Within vdW-DF, ZnSnO2 [P4mm] is found to have a calculated direct gap E_g,dir of 2.184 eV.
KInTe2 [I4/mcm] was studied in PBE, where its atomic volume equals 36 Å³/atom. Experiment gives it a volume of 33.78 Å³/atom (296 K, diffraction).
Within r2SCAN, bismuthyl fluoride [Pbcm] is found to have an atomic volume of 15 Å³/atom. When BiOF (P4/nmm) is measured, the volume is 14.57 Å³/atom (diffraction).
Within PET-OMat-S (machine-learned potential), NbPt2Ti3 [Pmc21] is found to have a bulk modulus B of 149 GPa.
Within MS2, LiRuIn2 [Fm-3m] is found to have an atomic volume of 17 Å³/atom. Experimentally, it has a volume of 16.69 Å³/atom (diffraction).
RuPt3Ni4Si8 [Pm] was studied in LDA (remark: doubtful: it includes the strain energy of another functional's geometry), where its formation energy per atom equals -0.6 eV atom⁻¹.
Within PBE+D3(BJ), Ta2W2S7Se [P3m1] is found to have a calculated electronic band gap of 0.0 eV.
Within MACE-MPA-0 (machine-learned potential), Mn2IrCoGe2 [P-6m2] (-2% equibiaxial strain in (0001)) is found to have a strain energy of 15.23 meV/atom and an avg. in-plane stress (+ = tension) of -9.295 GPa.
Within r2SCAN, LiFe11O17 [Cm] is found to have a magnetic moment of 0.5 μB per atom.
K4ZnP2 [R-3m] was studied in PBEsol, where its calculated electronic band gap equals 0.9 eV.
Within PBE+D3(BJ), NbWMo2S8 [Pmm2] (P = 6 GPa) is found to have a longest S–neighbour distance in the first coordination sphere of 2.420 Å and a volumetric strain of -7.757 %.
ZrSiC2 [P63mc] (keeping the TiSiC2 lattice) was studied in PBEsol, where its calculated electronic band gap equals 0.7 eV.